First-principles data

| crystal | symmetry | system | functional | remark | volume per atom [Å³ per atom] | experiment |
|---|---|---|---|---|---|---|
| Nb4N4SO3 | P1 | - | GGA-PBEsol | - | 11.4 | - |
| AuZn5 | P-62m, no. 189 | - | HSE06 hybrid DFT | - | 15.1 | - |
| Nb2VWAl2 | C2/m | - | N12 | - | 15.8 | - |
| GaAlN2 | P4/mmm, no. 123 | under 6 GPa pressure | PET-OMat-S (machine-learned potential) | - | 8.9 | - |
| NaMgAs | F-43m, no. 216 | - | DFT-LDA | - | 21.9 | NaMgAs (P4/nmm): volume = 23.18 Å³/atom (diffraction) |
| AgCuGa2S2Te2 | C2, no. 5 | - | HISS | - | 24.2 | - |
| Cu2Sb-type MnAlGe | P4/nmm, no. 129 | under 15 GPa pressure | HSE06 hybrid DFT | doubtful | 14.1 | MnAlGe (P4/nmm) at ambient pressure: volume = 15.15 Å³/atom (diffraction) |
| Sr2Mg2PdPtSi4 | C222, no. 21 | - | HSE06 hybrid DFT | - | 19.5 | - |
| NbNi2Mg | P4/mmm, no. 123 | - | SCAN | - | 14.7 | - |
| VTiCN | P4/nmm, no. 129 | - | GGA-PBEsol | - | 9.0 | - |
| Hf4ZnInN2 | P-6m2 | - | GGA-PBEsol | - | 15.8 | - |
| chalcopyrite CuAlTe2 | - | (001) plane strained biaxially by -2.4% | r2SCAN meta-GGA | - | 26.8 | - |
| Pb3SnSeTe3 | P4/mmm, no. 123 | - | HISS+SOC | - | 32.2 | - |
| ZrTiMo | P3m1, no. 156 | - | r2SCAN+rVV10 | - | 18.0 | - |
| SnPtSe4 | Imma, no. 74 | - | r2SCAN+rVV10 | - | 24.9 | - |
| Ga2Al4N3P3 | Cm, no. 8 | - | GGA-PBEsol | - | 15.0 | - |
| TaMoW8 | P-1, no. 2 | - | PET-MAD-S 1.6 (machine-learned potential) | - | 16.1 | - |
| Zr4CN3 | R-3m | at 9 GPa | vdW-DF3-opt1 | - | 11.8 | - |
| IrRh2Si2 | C2/m, no. 12 | - | GGA-PBEsol | - | 13.8 | - |
| Ti3Cu2 | I4/mmm, no. 139 | - | EAM (force field) | - | 15.4 | - |
| Ta2NiIrPt2Zn2 | C222, no. 21 | (001) plane strained biaxially by +1.6% | GGA-PBEsol | - | 14.7 | - |
| NSe2 | Im-3, no. 204 | - | rVV10 | - | 23.6 | - |
| Ra2YMoO6 | Fm-3m, no. 225 | (001) plane strained biaxially by +1.5% | GAM | - | 16.1 | - |
| BaPdGe3 | I4mm | at 1 GPa | r2SCAN meta-GGA | - | 21.5 | - |
| LaTaO4 | Cmc2_1, no. 36 | uniaxial strain ∥ [010]: +1% | rev-vdW-DF2 | - | 13.7 | unstrained LaTaO4 (Cmc21): volume = 13.63 Å³/atom (diffraction) |
| Co3RuAl2 | P4mm, no. 99 | - | PET-OMat-S (machine-learned potential) | - | 12.2 | - |
| Sc3Pd2Ni | P4/mmm | -3% uniaxial strain along [110] | HSE06 hybrid DFT | - | 17.0 | - |
| In4GaAs5 | R3m | - | GGA-PBEsol | - | 27.1 | - |
| MgZrZn6 | P4/mmm | - | GGA-PBEsol | - | 15.8 | - |
| TaPt6Al | P4/mmm, no. 123 | - | AM05 | - | 14.9 | - |
| Sc3CoNiZn | I4/mmm, no. 139 | - | HISS | doubtful: the cells may be in different spin or electronic states, so their differences needn't come from the stated change | 16.3 | - |
| TmBi2S4Br | P4/mmm, no. 123 | - | MACE-MPA-0 (machine-learned potential) | - | 26.2 | - |